| Formula | Symmetry | System | Functional | Remark | Result | measured |
|---|---|---|---|---|---|---|
| α-Ga₂O₃(0001) | R3̄c | 9.0 Å slab | DFT (PBEsol) | - | average nearest-neighbour interatomic distance 1.879 Å; height difference between the highest and lowest nuclei in the film 6.852 Å; shortest interatomic distance 1.780 Å | - |
| BaMg₂Bi₂ | P3̄m1 | As(Bi), substitution level 1/12 | PET-OMAD-S (machine-learned potential) | - | ΔE_sub -0.57 eV | - |
| rhombohedral B4C | R-3m | Ga substituting for C (2-fold site), 1 in 12 | DFT (LDA) | doubtful | net spin magnetic moment per cell 0.029 Bohr magnetons; largest on-site spin moment 0.006 Bohr magnetons | - |
| ZrN(101̄0) | P6₃/mmc | 8.2 Å slab | DFT (r2SCAN) | - | electronic DOS in a window of about ±0.2 eV centered on the Fermi energy 0.355 states/eV per atom | - |
| ordered In₀.₄Al₀.₆As(100) | Imm2 | 6.2 Å slab | DFT (PBEsol) | - | average nearest-neighbour interatomic distance 2.489 Å; height difference between the highest and lowest nuclei in the film 4.743 Å; shortest interatomic distance 2.430 Å | - |
| ordered Na₀.₅Li₀.₅Ta₀.₅Nb₀.₅O₃ | R3 | - | SevenNet-0 (machine-learned potential) | - | formation energy -2.58 eV per atom | - |
| Zn3S2Se | Cc | (010) surface, 11.4 Å film | PBE+D3 | - | calculated E_gap 2.39 eV | - |
| SnSSe | P3m1 | - | rev-vdW-DF2 | - | calculated max. energy gap near E_F 0.290 eV; calculated E_gap (HOMO-LUMO) 0.290 eV | SnSSe (alloy, P-3m1): band gap 1.59 eV (nanostructure, diffuse reflectance) |
| LuNi₂B₂C | I4/mmm | - | DFT (PBE) | - | unit-cell parameter a 3.472 Å; unit-cell parameter c 10.57 Å | a = 3.472 Å (298 K) |
| Re₃MoS₃Se₂Te₃ | Cm | - | r2SCAN+D3(BJ)-ATM | - | electronic DOS in a window of about ±0.4 eV centered on the Fermi energy 0.355 states/eV per atom | - |
| CdGa₄As₄S | R3m | - | DFT (LDA) | doubtful: it includes the strain energy of another functional's geometry | formation energy -0.39 eV per atom | - |
| Ba₃Si₆N₂O₁₂ | P3̄ | - | MACE-MPA-0+D3(BJ) (machine-learned potential) | - | formation energy -2.92 eV per atom | - |